Q: What does rev-vdW-DF2 give for Ca2SOCl2 (space group C2)?
A: The min. optical phonon freq. at Γ (imag. as negative) is -59.20 cm^-1.

Task: estimate the r²SCAN+D3(BJ) result for NO2 (space group P-1) (at 6 GPa) (remark: doubtful).
Answer: conduction-band effective mass 2.32 m_e

Q: What does DFT-PBEsol give for CsPbH (space group P2$_{1}$/m, No. 11)?
A: The bulk modulus B$_{0}$ is 11 GPa.

Q: What does DFT-PBEsol give for Nb$_{6}$IrCo (space group I4/mmm, No. 139)?
A: The mass density is 10.36 g/cm³, the mean nearest-neighbor separation is 2.746 Å, the lattice constant a is 4.555 Å, the unit cell dimension c is 12.49 Å and the mean first-shell distance ⟨R⟩ for the Nb site is 2.910 Å.

Task: estimate the DFT-HSE06 result for alpha-PbO (-1% uniaxial strain along [110]).
Answer: calculated lowest direct band-gap energy E$_{dir}$ 3.237 eV
In experiments on unstrained PbO (P4/nmm), the smallest direct gap is 2.84 eV (300 K, optical absorption).

Task: estimate the DFT-r2SCAN result for TiTaNb$_{3}$ (space group Fmm2, No. 42) (on the lattice of TiTaW3).
Answer: mean nearest-neighbor separation 2.744 Å and mean first-shell distance ⟨R⟩ for the Nb site 2.860 Å

Q: What does DFT-HSE06 give for Ge$_{3}$Si$_{8}$C (space group P3m1, No. 156) (remark: doubtful: it includes the strain energy of another functional's geometry)?
A: The formation energy per atom is 0.23 eV per atom.

Q: What does DFT-HSE06 give for Re$_{3}$ZrS$_{4}$Te$_{4}$ (space group R3m, No. 160) (remark: doubtful: it includes the strain energy of another functional's geometry)?
A: The formation energy per atom is -0.60 eV per atom.